antifluorite Mg<sub>2</sub>Ge / vdW-DF-cx / calculated minimum vertical gap between the valence and conduction bands: 1.09 eV [lab value: smallest direct gap 1.64 eV]
Ce2O3 (P-3m1) / PBE / formation energy per atom: -3.28 eV atom⁻¹ [lab value: formation enthalpy -429.31 kcal/mol (hexagonal, 298.15 K, oxygen bomb calorimetry)]
rock-salt NaBr (Fm-3m) / RPBE / ε<sub>s</sub>: 8.5 [lab value: static permittivity 6.4 (NaCl type, infrared reflectivity oscillator fit)]
Al<sub>2</sub>Ce (Fd-3m, no. 227) / BEEF-vdW / average volume per atom: 21.3 Å³/atom [lab value: volume 21.74 Å³/atom (diffraction)]
IrCaO<sub>3</sub> (Cmcm, no. 63) / r2SCAN / μ<sub>spin</sub>(Ir): 0.45 Bohr magnetons
willemite (Zn<sub>2</sub>SiO<sub>4</sub>) / MS2 / average volume per atom: 12.4 Å³/atom [lab value: volume 12.42 Å³/atom (diffraction)]
3C-SiC, on the r2SCAN structure / HSE06 (remark: on the structure from r²SCAN) / electronic contribution to the dielectric constant: 6.39 [lab value: electronic permittivity 6.52 (3C)]
Ba<sub>3</sub>GeS<sub>5</sub> (Pnma, no. 62) / LAK / lattice constant a: 12.251 angstrom / b-axis lattice constant: 9.656 angstrom / unit-cell parameter c: 8.803 angstrom [lab value: a = 12.053, b = 9.55, c = 8.598 Å (296 K, diffraction, on the paper's own axes)]
thortveitite-type Mn<sub>2</sub>P<sub>2</sub>O<sub>7</sub> (C2/m, no. 12) / PBE+D3 (remark: D3 may have made this false) / average volume per atom: 11.5 Å³/atom [lab value: volume 11.45 Å³/atom (diffraction)]
BiAgP<sub>2</sub>S<sub>6</sub> (P-1, no. 2) / r2SCAN (remark: it relaxed far from the starting structure) / average volume per atom: 23.1 Å³/atom [lab value: volume 21.67 Å³/atom (293 K, diffraction)]
alpha-Al<sub>2</sub>O<sub>3</sub> (R-3c, no. 167), on the r2SCAN+rVV10 structure / r2SCAN / electronic contribution to the dielectric constant: 3.05 [lab value: electronic permittivity 3.1 (single crystal, 300 K)]
Th<sub>3</sub>N<sub>4</sub> (R-3m, no. 166) / BEEF-vdW / average volume per atom: 17.2 Å³/atom [lab value: volume 16.96 Å³/atom (diffraction)]